Computed values

We ran DFT-r2SCAN on Cr1 O6 Pb2 W1 (Fm-3m) (under uniaxial strain of +1.6% in the [110] direction) and found that its net magnetization is 0.20 μ_B/atom. When Al3 Cd2 V1 Zn1 (C2/m) is calculated with HSE12, the N(E) within ~0.2 eV of E_F is 0.239 states/eV per atom. We ran DFT-HSE06 on In2GaP2As (Cm) and found that its electron effective mass is 0.08 m₀. When Fe2 Ga2 Ir2 Nb1 Zr1 (P-4m2) is calculated with DFT-r2SCAN, the E_form is -0.44 eV/atom. We ran AM05 on Au1 Mn3 W2 (P6_3/mmc) and found that its N(E) within ~0.4 eV of E_F is 1.210 states/eV per atom, its spin polarisation near the Fermi level is 24.62 % and its maximum site-projected spin moment is 0.456 μ_B. We ran DFT-r2SCAN on As6 B4 Ga1 In1 (Cm) (under uniaxial strain of -1% in the [001] direction) and found that its calculated direct gap E_g,dir is 0.736 eV. We ran DFT-r2SCAN on Ba1 Fe1 O8 S2 (P-3m1) (under uniaxial strain of -0.75% in the [0001] direction) and found that its maximum site-projected spin moment is 3.594 μ_B, its E_strain is 0.151 meV atom⁻¹ and its longitudinal stress in uniaxial tension (+) or compression (−) is -0.443 GPa. We ran rev-vdW-DF2 on 1T-NbS2 and found that its N(E) within ~0.2 eV of E_F is 0.573 states/eV per atom and its average band velocity magnitude at E_F is 4.608 10⁵ m/s. We ran PBE0 on TiSi3O8 (P2/m) and found that its calculated band gap is 3.57 eV. We ran DFT-HSE06 on In3GaPAs3 (P3m1) (-1.5% biaxial strain in the (0001) plane) and found that its calculated direct gap E_g,dir is 0.647 eV. Experimentally, ZrN (Fm-3m) has a Debye temperature of 515 K (calorimetric, heat capacity). We ran CHGNet 0.3.0 (machine-learned potential) on cubic ZrN and found that its polycrystalline longitudinal sound velocity is 6.319 km/s, its speed of sound (shear waves, polycrystal) is 2.598 km/s and its Debye temperature from elastic constants is 379.4 K. We ran DFT (LDA) on Ag1 Au1 Co1 In1 (I-4m2) and found that its net magnetization is 0.00 μ_B/atom. When Al2 Ge1 Mg1 O6 (P-3m1) (biaxially strained by -1.6% in the (0001) plane) is calculated with r²SCANh, the calculated band gap is 1.92 eV. When Fe2 Mo1 Pt3 (P4/mmm) (biaxially strained by -1.6% in the (001) plane) is calculated with DFT-PBEsol, the lattice constant a is 2.658 Å, the c lattice constant is 11.61 Å, the density is 16.05 g/cm³, the average nearest-neighbor distance is 2.654 Å, the shortest Fe–neighbor distance in the first coordination shell is 2.650 Å and the maximum first-shell bond length around iron is 2.684 Å. When B2 Co1 O6 Sn1 (R-3) is calculated with DFT-r2SCAN, the maximum site-projected spin moment is 2.723 μ_B. We ran rev-vdW-DF2 on Cl3 Sc1 (Pmmn) (cell parameters taken from YCl3) and found that its calculated band gap is 2.63 eV.